DFT results

GFN1-xTB (tight binding) run on WNb2ReS8 [Pmm2, no. 25] (remark: doubtful: it relaxed to a cell whose proportions differ from the given one's by over 8%; without LO-TO splitting) finished: highest zone-center phonon frequency = 409 cm⁻¹
WC run on dilithium oxide (Li2O) [Pn-3m, no. 224] finished: volume = 12.1 Å³ per atom [experiment: Li2O (Fm-3m): volume 8.19 Å³/atom (diffraction)]
PBEsol run on Ta2Cr3NbC6 [Pmmm], +1.5% uniaxial strain along [010] finished: volume = 10.1 Å³ per atom
PBE run on MoSeS, sheet (remark: doubtful) finished: ionization potential = 5.25 eV
PBE run on LaSi6 [P4/nbm, no. 125] finished: density of states within about 0.4 eV of the Fermi level = 0.457 states/eV per atom
LDA run on rock-salt TiC [Fm-3m] finished: density of states within about 0.2 eV of the Fermi level = 0.150 states/eV per atom, shear modulus (Hill average) = 195.8 GPa, Young's modulus (Hill average) = 476.5 GPa, elastic constant C11 = 587.4 GPa, elastic constant C12 = 127.1 GPa, elastic constant C44 = 175.7 GPa [experiment: shear modulus 188.51 GPa, Young's modulus 450 GPa (fibre), C11 500 GPa, C12 113 GPa (NaCl structure), C44 178 GPa (single crystal, 298 K)]
RPBE run on h-scandium(III) nitride finished: lowest optical phonon at the zone centre (negative if imaginary) = 200.4 cm⁻¹
MACE-MPA-0 (machine-learned potential) run on WSeO6 [Pmma] (remark: doubtful: it relaxed to a cell whose proportions differ from the given one's by over 8%) finished: lowest optical phonon at the zone centre (negative if imaginary) = -300.7 cm⁻¹
PET-OMat-S (machine-learned potential) run on IrSn2 [Fm-3m, no. 225], at 1 GPa (remark: without LO-TO splitting) finished: highest zone-center phonon frequency = 142 cm⁻¹
PBEsol run on CaRuO2Se [P4/mmm, no. 123], at 15 GPa (remark: doubtful) finished: net magnetic moment = 0.00 μB per atom
MACE-MPA-0+D3(BJ) (machine-learned potential) run on LaSc2BiO6 [R3, no. 146] (remark: without LO-TO splitting) finished: highest zone-center phonon frequency = 649 cm⁻¹
PBEsol run on TaNbMo2C2 [P3m1], P3m1 order with 40% unlike pairs finished: density of states within about 0.4 eV of the Fermi level = 0.366 states/eV per atom
PBEsol run on SiGe3 [P-4m2, no. 115], -1% biaxial strain in the (001) plane finished: lattice constant a = 3.927 Å, lattice constant c = 5.637 Å, density = 4.699 g/cm³, mean distance to the nearest neighbour = 2.407 Å, shortest distance from Ge to its first shell of neighbours = 2.398 Å, longest distance from Ge to its first shell of neighbours = 2.436 Å
rVV10 run on Ge4SSe2Te [Pm], +2.25% biaxial strain in the (001) plane, other dimensions held finished: mean distance to the nearest neighbour = 2.591 Å, shortest distance from Te to its first shell of neighbours = 2.799 Å, longest distance from Te to its first shell of neighbours = 2.842 Å
LDA run on Cd2SSe [P4/nmm, no. 129] finished: volume = 20.7 Å³ per atom
PBE run on LaAlTa2S8 [Cm, no. 8], -1% biaxial strain in the (001) plane finished: lattice constant a = 18.14 Å, lattice constant b = 4.735 Å, lattice constant c = 6.728 Å, density = 4.544 g/cm³, mean distance to the nearest neighbour = 2.338 Å, shortest distance from La to its first shell of neighbours = 2.841 Å
PBE run on ZrSiC2 [P3m1, no. 156] finished: mean electron effective mass = 0.65 electron masses
LDA run on WSSe, two-dimensional crystal, +1.6% biaxial strain in its plane finished: lowest optical phonon at the zone centre (negative if imaginary) = 203.2 cm⁻¹
PBEsol run on cubic lanthanum aluminium oxide [Pm-3m, no. 221], +1.6% biaxial strain in the (001) plane finished: mean electron effective mass = 0.51 electron masses
PBE run on In3ScO6 [R32, no. 155] finished: volume = 13.0 Å³ per atom
SevenNet-l3i5 (machine-learned potential) run on SnCSi6 [P-42m, no. 111] finished: lowest optical phonon at the zone centre (negative if imaginary) = 90.39 cm⁻¹
RPBE run on TaNb3C4 [Cmmm, no. 65] finished: density of states within about 0.2 eV of the Fermi level = 0.346 states/eV per atom
PBEsol run on AlBN2 [Cm], +1.6% biaxial strain in the (100) plane, other dimensions held finished: energy relative to the unstrained cell = 9.872 meV/atom, mean in-plane stress, positive in tension = 10.92 GPa
PBE run on MnFePtNi [Pmmm], +0.8% biaxial strain in the (010) plane finished: lattice constant a = 3.695 Å, lattice constant b = 3.733 Å, lattice constant c = 3.827 Å, density = 11.47 g/cm³, mean distance to the nearest neighbour = 2.626 Å, shortest distance from Pt to its first shell of neighbours = 2.626 Å
MACE-MPA-0 (machine-learned potential) run on lead metatantalate (PbTa2O6) [R3, no. 146] finished: shear modulus (Hill average) = 54.87 GPa, Young's modulus (Hill average) = 134.2 GPa, Poisson's ratio (Hill average) = 0.223, longitudinal speed of sound in a polycrystal = 4.196 km/s, transverse speed of sound in a polycrystal = 2.506 km/s, elastic Debye temperature = 342.2 K
LDA run on EuAl4 [I4/mmm, no. 139] finished: density of states within about 0.2 eV of the Fermi level = 0.406 states/eV per atom, largest spin moment on one atom = 6.703 μB
PBEsol run on B2 CoFe [Pm-3m], -2.4% biaxial strain in the (001) plane finished: density = 8.848 g/cm³, mean distance to the nearest neighbour = 2.411 Å, shortest distance from Fe to its first shell of neighbours = 2.411 Å, longest distance from Fe to its first shell of neighbours = 2.411 Å, strain normal to the (001) plane = 3.126 % [experiment: unstrained CoFe (wairauite, Pm-3m): density 8.2 g/cm³]
PBEsol run on Sn2Pb3Si3 [R3m, no. 160], -1% biaxial strain in the (0001) plane finished: density of states within about 0.2 eV of the Fermi level = 0.126 states/eV per atom, energy relative to the unstrained cell = 1.792 meV/atom, mean in-plane stress, positive in tension = -0.924 GPa
PET-MAD-S 1.6 (machine-learned potential) run on Sn2Si3Ge5 [I-4m2, no. 119] finished: formation energy = 0.06 eV per atom
HSE06@PBE run on SnNCl [P3m1, no. 156], -1% uniaxial strain along [1-100] finished: calculated band gap = 1.95 eV
PBEsol run on InGaPSb [Pmm2, no. 25], -2.4% biaxial strain in the (001) plane finished: energy relative to the unstrained cell = 8.949 meV/atom, mean in-plane stress, positive in tension = -2.213 GPa
PBEsol run on HfZrSe4 [P21/m] finished: volume = 26.6 Å³ per atom